trigonal TiHfSe₂Te₂ (P3̄m1), uniaxial strain ∥ [112̄0]: +1.5%, transverse dimensions constant by r2SCAN+D3(BJ) -> lowest zone-center optical phonon frequency (negative if imaginary) 25.07 cm^-1
CuAuSn (I4/mmm), +4.5% uniaxial strain along [110], other dimensions held by optB88-vdW -> density of electronic states g(E) within roughly 0.2 eV on either side of the Fermi level 0.345 states/eV per atom, energy difference ΔE with respect to the unstrained lattice 11.12 meV/atom, stress along the uniaxial loading direction (positive for tension) 3.731 GPa
LaZrCo2 (P4/mmm) by DFT (LDA) -> density of electronic states g(E) within roughly 0.2 eV on either side of the Fermi level 0.882 states/eV per atom
monoclinic Pb₂Be₂P₃Sb (C2) by DFT-r2SCAN -> E_form -0.04 eV per atom
orthorhombic ZrY₂O₅ (Cmcm) by DFT-PBEsol -> K_0 158 GPa
beta-AlCuO₂ by DFT-r2SCAN (remark: doubtful) -> directionally averaged hole effective mass (harmonic mean) 5.990 m₀; vs experiment: AlCuO2 (delafossite 3R, R-3m): hole mass = 0.9 m_e (single crystal, in the basal plane, 300 K, ARPES)
LiRh2In (Fm-3m) by PBEsol+D3(BJ)-ATM -> V/N 14.1 Å³ per atom
orthorhombic Al₃InPAs₃ (Pmm2), under uniaxial strain of -1% in the [010] direction by DFT-r2SCAN -> lowest zone-center optical phonon frequency (negative if imaginary) 61.55 cm^-1, average high-frequency dielectric constant 8.683, n_avg (long-wavelength limit, mean over directions) 2.947
tetragonal B₄CO₄ (I4̄) by SevenNet-l3i5+D3(BJ) (machine-learned potential) -> lowest zone-center optical phonon frequency (negative if imaginary) 471.6 cm^-1
tetragonal In₂AgSc₃ (P4/mmm) by PET-OMat-S (machine-learned potential) (remark: without LO-TO splitting) -> highest optical phonon frequency at Γ 198 cm^-1
B3 BeSe, ε_biax = -1.2% in the (111) plane by GW (G0W0 from HSE06) -> theoretical min. direct gap 6.151 eV; vs experiment: unstrained BeSe (zincblende, F-43m): smallest direct gap = 5.5 eV (direct gap at zone centre)
orthorhombic TiYB₄ (Pmmm), 1/1 superlattice by HSEsol -> theoretical bandgap energy 0.00 eV
rhombohedral MnZnF₆ (R3̄), in the ZnIrF₆ lattice by r2SCAN+rVV10 -> maximum spin magnetic moment on a single atom 2.586 Bohr magnetons
tetragonal SrNa₂SiO₄ (I4̄2m) by SevenNet-l3i5 (machine-learned potential) -> lowest zone-center optical phonon frequency (negative if imaginary) 67.51 cm^-1
TiCo3Zn2 (P4/mmm) by PET-OMat-S (machine-learned potential) -> lowest zone-center optical phonon frequency (negative if imaginary) 130.2 cm^-1
Ca4Ag3AuAs4 (Imm2), on the lattice of Ca4Ag3AuP4 by DFT-r2SCAN (remark: without LO-TO splitting) -> highest optical phonon frequency at Γ 255 cm^-1